DFT results

We ran HSE06+SOC on the point defect H_i^{0} in Cr2O8RbSc (C2/m) (cell size N_atoms = 48) and found that its computed ε(lowest unoccupied) − ε(highest occupied) is 2.388 eV, its total spin moment per cell is 1 μB, its largest local magnetic moment (spin contribution) is 0.946 μB and its maximum absolute local orbital moment is 0.017 μB.
We ran N12 on the AgRhSr4 (110) surface (C2/c) (slab thickness = 14.3 Å) and found that its electron work function is 2.49 eV.
When the point defect In_i^{0} in InMg3Rh3 (R-3m) (28-atom supercell, referenced to the pure elements) is calculated with BLYP (remark: doubtful: it includes the strain energy of another functional's geometry), the energy of formation is 0.84 eV.
We ran PBEsol on the Ni3Rh2 (10-11) surface (R-3m) (slab thickness = 8.9 Å) and found that its electron work function is 4.88 eV.
We ran SOGGA on the point defect Ge_In (site 1 of 2) in AsInPd3 (P1) (site fraction 1/6) (remark: doubtful: it includes the strain energy of another functional's geometry) and found that its substitutional energy is 0.02 eV.
When the point defect Pt_Bi in rhombohedral double perovskite Ba2BiO6Ta (site fraction 1/4) is calculated with HSE06, the computed maximum gap around the Fermi energy is 0.626 eV, the computed ε(lowest unoccupied) − ε(highest occupied) is 0.000 eV, the total spin moment per cell is 1 μB and the largest local magnetic moment (spin contribution) is 0.778 μB. In the lab, Ba2BiO6Ta (R-3) shows a band gap of 3.2 eV (film, 40 nm, optical absorption).
When a neutral Ta vacancy (next to 8 W) in Ta4W3Mo (Pmmm) (32-atom cell) is calculated with r2SCAN, the average outward displacement of the defect's nearest neighbors is -0.075 angstrom and the largest displacement of a host atom is 0.081 angstrom.
We ran HSE06 on the CsIO6Ti (11-20) surface (P312) (slab thickness = 7.8 Å) and found that its EA is 4.69 eV.
We ran r2SCAN on the point defect Pd_Cu in CuNiSc (I4mm) (site fraction 1/9) and found that its length of lattice vector a is 3.209 angstrom, its c-axis lattice parameter is 8.377 angstrom, its ⟨d⟩ from the doped site to its 14 NNs is 2.872 angstrom and its volume change per atom is 0.864 %.
When the PtU (11-20) surface (R-3m) (slab thickness = 8.5 Å) is calculated with r2SCAN (remark: doubtful: the cell isn't fully relaxed), the magnetization M is 1.40 μ_B/atom.
We ran BEEF-vdW on O7Sb2Si2 (C2/m) and found that its cell volume per atom is 13.9 Å3/atom.
When the point defect V_Pb^{0} (site 1 of 3) in Pb5Se6Sn (P-3m1) (cell size N_atoms = 36) is calculated with HSE06 (remark: doubtful), the computed maximum gap around the Fermi energy is 0.755 eV.
We ran GW (G0W0 from HSE06) on the point defect Cd_Zn (site 1 of 2) in ordered Mg0.2Zn0.8O (Immm) (site fraction 1/20) and found that its computed maximum gap around the Fermi energy is 3.553 eV and its computed ε(lowest unoccupied) − ε(highest occupied) is 3.553 eV. Measurements on Mg0.2Zn0.8O (alloy, wurtzite, P63mc) find an optical gap of 3.75 eV (film, 300 K, nominal composition, Mg fraction 0.1725 by EDX, Tauc plot of absorption).
We ran r2SCAN+SOC on a neutral Au vacancy (site 4 of 4) in Au9AgIn2 (P4/mmm) (24-atom cell, from the pure elements) (remark: doubtful: it includes the strain energy of another functional's geometry) and found that its energy of formation is 0.41 eV.
We ran r2SCAN+SOC on the point defect Ge_Si in MgRhRuSi (F-43m) (site fraction 1/8) and found that its substitutional energy is 0.76 eV.
We ran r2SCAN on zircon-type DyO4V and found that its enthalpy of formation is -3.23 eV/atom.
When CCr2La2Si2 (I4/mmm) is calculated with rMS-RPBEl, the density of electronic states g(E) within roughly 0.4 eV on either side of the Fermi level is 0.708 states/eV per atom.
When the AlPtRuTi (110) surface (P4mm) (slab thickness = 8.9 Å) is calculated with PBEsol, the surface energy σ is 1.76 J m⁻².
When Se2TeZn3 (I2_12_12_1) is calculated with r2SCAN, the median optical transition energy is 4.521 eV and the mixing energy relative to ZnTe and ZnSe in the P6422 structure is 21.88 meV per atom.
We ran WC on LuAlTa2O8 (P2) (remark: doubtful: it includes the strain energy of another functional's geometry) and found that its mixing energy relative to LuTaO4 and AlTaO4 in the P2/c structure is 48.75 meV per atom.
We ran PBEsol on the point defect Ge_Co^{0} in CaCoCuGe2 (I-4m2) (cell size N_atoms = 25) and found that its density of electronic states g(E) within roughly 0.4 eV on either side of the Fermi level is 0.567 states/eV per atom, its spin polarisation near the Fermi level is -8.75 % and its largest local magnetic moment (spin contribution) is 0.342 μB.
We ran r2SCAN+SOC on Au substituting for Cu (site 1 of 8) in RuCu8Al3 (P3m1) (12.5% Au) and found that its density of electronic states g(E) within roughly 0.4 eV on either side of the Fermi level is 0.382 states/eV per atom.
When In3La3NiPt2 (P-62m) is calculated with WC, the density of electronic states g(E) within roughly 0.4 eV on either side of the Fermi level is 0.699 states/eV per atom.
When Ni2Si3Ti (I4/mmm) is calculated with PET-OMat-S (machine-learned potential), the lowest zone-centre optic mode frequency (negative when imaginary) is 93.74 cm⁻¹.
When CaCl6CsMn (C2) is calculated with r2SCAN (remark: doubtful), the conduction-band effective mass is 5.76 m_e.
We ran HSE06 on Al3In2LiS4Se4 (P-4) and found that its computed energy gap is 2.82 eV.
When the (100) surface of In5GaP6 (C2) (12.3 Å film) is calculated with r2SCAN+D3(BJ), the ionization energy is 5.37 eV.
When Cu4Sb4SeS3Te4 (Pm) is calculated with rev-vdW-DF2, the enthalpy of formation is -0.12 eV/atom.
When the point defect Hf_Ta in N3TaZr (Pnma) (site fraction 1/8) is calculated with r2SCAN, the length of lattice vector a is 5.748 angstrom, the unit-cell parameter b is 3.103 angstrom, the c-axis lattice parameter is 12.10 angstrom, the ⟨d⟩ from the doped site to its 7 NNs is 2.231 angstrom and the volume change per atom is 0.605 %.
We ran HSE06 on Br6Cs2Ge (Fm-3m) and found that its computed energy gap is 2.17 eV.
When the O2ScSn (11-20) surface (R-3m) (slab thickness = 6.4 Å) is calculated with HSE06, the computed minimum vertical band gap is 0.433 eV.
We ran r2SCAN+SOC on the La2Sb (101) surface (P4/nmm) (slab thickness = 8.2 Å) and found that its electron work function is 2.34 eV.